Simulation summary

r²SCAN+D4 gives Nd4InSbS9 (P43212, #96) a unit-cell parameter a of 10.157 angstrom and a unit-cell parameter c of 27.952 angstrom. In experiments on it, a = 10.072, c = 27.829 Å (293 K, diffraction).
revPBE+D3 predicts that Li2O (Fm-3m, #225) has a unit-cell parameter a of 4.479 angstrom. Experimentally, it has a = 4.61 Å (300 K, neutron diffraction).
BLYP predicts that zinc-blende AlP (F-43m, #216) has a unit-cell parameter a of 5.562 angstrom. Experimentally, it has a = 5.46 Å (300 K).
HSEsol gives Ti5Si3 (P63/mcm, #193) a unit-cell parameter a of 7.366 angstrom and a unit-cell parameter c of 5.053 angstrom. When it is measured, a = 7.465 Å (hexagonal).
B3LYP predicts that ferroselite (FeSe2) has a unit-cell parameter a of 4.857 angstrom, a unit-cell parameter b of 5.909 angstrom and a unit-cell parameter c of 3.694 angstrom. In the lab, it shows a = 4.8, b = 5.782, c = 3.583 Å (diffraction, on the paper's own axes).
RPBE predicts that SiP2O7 (Pa-3) has a unit-cell parameter a of 7.795 angstrom. Experiment gives it a = 7.48 Å (K6_1 type).
RPBE predicts that Ru2MnGe (Fm-3m) has a unit-cell parameter a of 6.040 angstrom. Experimentally, it has a = 5.985 Å (powder).
optB88-vdW predicts that BaMn2Sb2 (I4/mmm, #139) has a unit-cell parameter a of 4.355 angstrom and a unit-cell parameter c of 14.136 angstrom. Measurements on it find a = 4.397, c = 14.33 Å (tetragonal ThCr2Si2-type, single crystal, 300 K, single-crystal XRD).
r2SCAN predicts that α-Sr has a unit-cell parameter a of 6.116 angstrom. Experimentally, it has a = 6.06 Å (fcc, 298 K).
vdW-DF3-opt2 gives CsSCN (Pnma, #62) a unit-cell parameter a of 7.894 angstrom, a unit-cell parameter b of 6.173 angstrom and a unit-cell parameter c of 8.297 angstrom. Experiment gives CsSCN (Pnma) a = 7.978, b = 6.332, c = 8.332 Å (diffraction, on the paper's own axes).
PBE predicts that AlVTe2O8 (P21/c, #14) has a unit-cell parameter a of 8.330 angstrom, a unit-cell parameter b of 4.891 angstrom, a unit-cell parameter c of 17.826 angstrom and an angle β between lattice vectors a and c of 112.34 degrees. When it is measured, a = 7.935 Å (298 K, X-ray diffraction, on the paper's own axes).
B3LYP predicts that ZnSeO3 (Pbca, #61) has a unit-cell parameter a of 6.562 angstrom, a unit-cell parameter b of 11.866 angstrom and a unit-cell parameter c of 7.604 angstrom. Measurements on it find a = 6.225, b = 11.976, c = 7.188 Å (diffraction, on the paper's own axes).
HSEsol gives Cd4P2I3 (Pbca, #61) a unit-cell parameter a of 12.522 angstrom, a unit-cell parameter b of 12.913 angstrom and a unit-cell parameter c of 12.613 angstrom. In the lab, it shows a = 12.654, b = 12.89, c = 12.725 Å (diffraction, on the paper's own axes).
MS2 gives ZnCo2O4 (Fd-3m, #227) a unit-cell parameter a of 8.068 angstrom. Experiment gives it a = 8.047 Å (spinel).
HSE06 gives Cr2SiO4 (Fddd) a unit-cell parameter a of 5.665 angstrom, a unit-cell parameter b of 9.880 angstrom and a unit-cell parameter c of 11.148 angstrom. Experimentally, it has a = 5.7, b = 9.585, c = 11.165 Å (diffraction, on the paper's own axes).
revPBE gives CrB-type ScSi (Cmcm) a unit-cell parameter a of 4.020 angstrom, a unit-cell parameter b of 9.967 angstrom and a unit-cell parameter c of 3.687 angstrom. Experimentally, ScSi (Cmcm) has a = 3.988, b = 9.882, c = 3.659 Å (powder, experimental cell quoted from ICSD 42946, on the paper's own axes).